Calculated properties

With r²SCAN+D3, we obtain for LaLuBr2F4 (R3m) a volume per atom of 18.5 Å³/atom.

Calculations on CuBS2 (I-42d) with r²SCAN+rVV10 yield a volume per atom of 13.9 Å³/atom.

With r²SCAN, we obtain for Li2TeO4 (P2) a volume per atom of 10.8 Å³/atom. Experiment gives Li2TeO4 (P4122) a volume of 10.82 Å³/atom (diffraction).

Calculations on Ga3CuS5 (C2) with r²SCAN yield a volume per atom of 20.4 Å³/atom.

Calculations on SnCoTh (P-62m) with r²SCAN+rVV10 yield a volume per atom of 20.8 Å³/atom.

Calculations on Be3HCO3(OH) (Pm) with r²SCAN yield a volume per atom of 7.7 Å³/atom.

With r²SCAN+rVV10, we obtain for Pt11Bi (C2/m) a volume per atom of 16.1 Å³/atom.

With r²SCAN+rVV10, we obtain for NbO2Br (Pmn21) a volume per atom of 20.6 Å³/atom.

With r²SCAN, we obtain for Ga16Rh2Ti4H (I4mm) (spin-restricted) a volume per atom of 15.2 Å³/atom.

With GGA-PBE, we obtain for Al3AuLa (I4mm) a volume per atom of 21.1 Å³/atom.

With HSE06+D3, we obtain for AlCu2TeI3 (Cm) a volume per atom of 29.2 Å³/atom.

With r²SCAN+rVV10, we obtain for orthorhombic PbCsBr3 (Pnma) a volume per atom of 39.1 Å³/atom. When it is measured, the volume is 39.83 Å³/atom (diffraction).